Crystal & Space group & System & Functional & Remark & Theoretical band gap [eV] & expt. \\
\hline
ZrSi2N4 & #160 & on the lattice of ZrGe2N4 & AK13 & - & 2.21 & - \\
Zr-Ag-Ga compound ZrAgGa2 & #123 & at 3 GPa & HSE06 hybrid DFT & - & 0.00 & - \\
Sc-Co-Ni-Pd compound Sc6Co4NiPd & #139 & - & HSE06 hybrid DFT & - & 0.00 & - \\
Ni3ZnC & Pm-3m & +0.8% biaxial strain in the (001) plane & HSE06 hybrid DFT & - & 0.00 & - \\
CaSr3S4 & P4/mmm & - & DD-r2SCANH & - & 4.27 & - \\
lutetium oxyfluoride (LuOF) & #62 & - & DFT-LDA & - & 5.06 & - \\
lead cadmium tin selenide (PbCdSn2Se4) & #47 & +3.38% shear strain between [100] and [010] & N12 & - & 0.00 & - \\
rhombohedral LAO & - & +0.75% shear strain between [1-100] and [11-20] & GW (G0W0@HSE06) & doubtful: the cell may not be fully relaxed & 5.53 & unstrained LaAlO3 (perovskite, R-3c): band gap 5.6 eV \\
lithium copper arsenide (Li2CuAs) & #216 & - & B3LYP & - & 1.80 & - \\
InCu2SiS4 & I-42m & - & r2SCAN+D3(BJ) & - & 0.00 & - \\
MgPb3SeTe3 & R3m & - & HSEsol & - & 0.98 & - \\
dolomite (CaMgC2O6) & - & - & rVV10+U+SOC & - & 5.08 & - \\
scandium aluminum nitride (Sc5AlN6) & #164 & - & HSE06 hybrid DFT & - & 1.10 & - \\
1T-palladium ditelluride & - & - & HSE06+D3(BJ) & - & 0.00 & band gap 0 eV (a metal, no gap) \\
Mn-Co-Ga compound Mn2CoGa & #216 & +2.4% biaxial strain in the (111) plane, other dimensions held & DFT-LDA & - & 0.00 & unstrained Mn2CoGa (F-43m): band gap 0 eV (metallic, no gap) \\
gold oxychloride (AuOCl) & #2 & - & r2SCAN+D3(BJ) & - & 0.27 & - \\
CdGePAs & R3m & - & HSE06 hybrid DFT & - & 0.00 & - \\
In2Al2PAs3 & #115 & - & rev-vdW-DF2 & - & 0.63 & - \\
ScAlF6 & Fm-3m & - & HSE06 hybrid DFT & - & 9.24 & - \\
In3Al2As5 & R3m & at 2 GPa & r2SCAN meta-GGA & - & 0.88 & - \\
barium yttrium zinc selenide (BaY2ZnSe5) & #140 & on the lattice of BaLa2ZnSe5 & r2SCAN meta-GGA & - & 1.17 & - \\
lanthanum platinum germanide (LaPtGe3) & #107 & -1.5% uniaxial strain along [001] & DFT (PBEsol) & - & 0.00 & - \\
Sr2CdB2O6 & #12 & - & GW (G0W0@HSE06) & - & 5.88 & - \\
titanium tantalum gold carbide (TiTaAuC) & #160 & - & HSE06 hybrid DFT & - & 0.00 & - \\
Cd2Zn2SeTe3 & #115 & - & vdW-DF & - & 0.51 & - \\
Al5As4Sb & I-4m2 & - & mBJ & - & 1.77 & - \\
sodium palladium oxide (Na2PdO2) & #36 & - & HSE06 hybrid DFT & - & 3.41 & - \\
silicon disulfide (SiS2) & #33 & - & DSH & - & 4.87 & - \\
CsBrF2 & #194 & - & PBE0-1/3+SOC & - & 6.39 & - \\
Li5NBr2 & #71 & +2.25% shear strain between [010] and [100] & HSE06 hybrid DFT & - & 3.36 & - \\
barium calcium bismuth oxide (Ba2Ca3Bi2O2) & #115 & - & WC & - & 0.56 & - \\
NaBrCl2 & #166 & - & vdW-DF-cx & - & 1.71 & - \\